Experimentally, FeSb2O4 (P42/mbc) has a volume of 15.60 Å³/atom (diffraction).
Task: estimate the r2SCAN+U result for schafarzikite (FeSb₂O₄).
Answer: average volume per atom 16.0 Å³/atom

Q: What does r2SCAN+rVV10 give for LiAs5O12 (Pm)?
A: The average volume per atom is 10.6 Å³/atom.

Task: estimate the r²SCAN result for BeSi4O9 (C2).
Answer: average volume per atom 11.8 Å³/atom

Q: What does r²SCAN give for KCuHfSe₃ (Pnma, #62)?
A: The average volume per atom is 24.8 Å³/atom.